DFT results

| compound | space group | system | experiment | functional | result |
|---|---|---|---|---|---|
| BaCu4As2 | R-3m, rhombohedral | - | - | r2SCAN+rVV10, from the optical spectrum | plasma energy of the free electrons 3.03 eV |
| lithium calcium germanate (Li2CaGeO4) | I-42m, tetragonal | gap: G0W0 | - | the Bethe-Salpeter equation (on r2SCAN's bands, from G0W0's gap) | theoretical photon energy of the first bright exciton (counted from G0W0's gap) 6.78 eV |
| ordered Sr0.5Ca0.5Al2As2 | P-3m1, trigonal | temperature: 300, grain: 50 | - | r2SCAN+rVV10 | lattice thermal conductivity in its best direction at 300 K by the Boltzmann equation in r2SCAN 12.34 W/(m K); mean lattice thermal conductivity with one isotope of each element at 300 K by the Boltzmann equation in r2SCAN 10.70 W/(m K); share of the heat-carrying phonons' scattering that is by four-phonon collisions at 300 K by the Boltzmann equation in r2SCAN 7 %; free path beyond which half of the heat is carried at 300 K by the Boltzmann equation in r2SCAN 44.7 nm; share of the lattice thermal conductivity in r2SCAN with dispersion forces at 300 K that is left in grains of 50 nm 49 % |
| La2Ni2Zn | Immm | - | - | r²SCAN | resistivity at 300 K 78.8 μΩ cm |
| Cu3In7Sn2S16 | Pmm2, orthorhombic | - | - | r²SCAN | density 4.82 g/cm³; energy above competing phases 10 meV/atom; cohesive energy 3.59 eV/atom |
| KSiPTe | Cc | - | - | r2SCAN+rVV10 | volume 30.0 Å³ per atom |
| LiSr2(BO3)F2 | P-421m, tetragonal | - | - | r²SCAN | electronic permittivity by r2SCAN 2.73 |
| Cs2NaVCl6 | Fm-3m, cubic | - | volume = 27.72 Å³/atom (296 K, diffraction) | r2SCAN+rVV10 | volume 26.9 Å³ per atom |